Simulation summary

r²SCAN+SOC predicts that LaIrAl5 [No. 123] has a N(E) within ~0.2 eV of EF of 0.235 states/eV per atom.
DFT-r2SCAN gives SrInAlTeSe3 [No. 39] a lowest ω_opt(Γ) (< 0 if imaginary) of 47.58 1/cm, an average high-frequency dielectric constant of 5.882 and a directionally averaged long-wavelength refractive index of 2.425.
DFT-HSE06 gives Sc3Ir2Zn [P4/mmm] a bulk modulus B of 130 GPa.
DFT-PBEsol gives HfNbTi2C4 [Pmm2] a lowest ω_opt(Γ) (< 0 if imaginary) of 170.1 1/cm, a λe-ph of 0.413 and an electron MFP at 300 K of 8.012 nm.
PET-MAD-S 1.6 (machine-learned potential) gives Sc4SbTe4 [C2/m] (-3% uniaxial strain along [001]) a lowest ω_opt(Γ) (< 0 if imaginary) of 63.41 1/cm.
DFT-r2SCAN gives MgCdSe2 [No. 1] a heat of formation of -1.06 eV/atom.
PET-MAD-S 1.6 (machine-learned potential) gives Lu2SiO5 (lutetium oxyorthosilicate) [No. 141] an atomic volume of 13.9 Å^3/atom. Measurements on Lu2SiO5 (C2/c) find a volume of 12.84 Å³/atom (293 K, diffraction).
DFT (LDA) predicts that TiCuZnAl [No. 47] (in the unit cell of TiAuZnAl) (remark: without LO-TO splitting) has a maximum zone-center phonon frequency (no LO-TO splitting) of 333 1/cm.